Simulation summary

[v2-sregTM] monoclinic MnGeSe4 (#10), no spin: calculated energy band gap = 0.00 eV
[DFT (r2SCAN)] tetragonal tin monoxide (#87), +1.2% biaxial strain in the (100) plane: calculated energy band gap = 1.32 eV [measured: unstrained SnO (P4/nmm): band gap 0.7 eV]
[hybrid DFT (HSE06)] tetragonal ReIr8 (#139): calculated energy band gap = 0.00 eV
[rVV10] α-cristobalite GeO2 (P41212), +2% uniaxial strain along [100]: calculated energy band gap = 3.39 eV [measured: unstrained GeO2 (rutile, P42/mnm): band gap 4.68 eV]
[DFT (r2SCAN)] rhombohedral Na2HgMnCl6 (#146), spins alternating (10-10) planes: calculated energy band gap = 1.73 eV
[PBEsol+D3(BJ)] tetragonal SrAg2SnSe4 (#121): calculated energy band gap = 0.00 eV
[SCAN+rVV10] tetragonal ScPt6Cd (#123): calculated energy band gap = 0.00 eV
[DFT (LDA)] triclinic C10H6S2 (#2), on the lattice of C10H6Se2: calculated energy band gap = 2.50 eV
[DFT-PBEsol] tetragonal NbRu4Al3 (#123): calculated energy band gap = 0.00 eV
[HSEsol] hexagonal tin selenide (#194): calculated energy band gap = 0.00 eV [measured: SnSe (orthorhombic GeS type, Pnma): band gap 0.9 eV]
[DFT (LDA)] monoclinic C28H16N2 (#15): calculated energy band gap = 1.40 eV
[SCAN] cubic Pb3HgS4 (#215): calculated energy band gap = 0.17 eV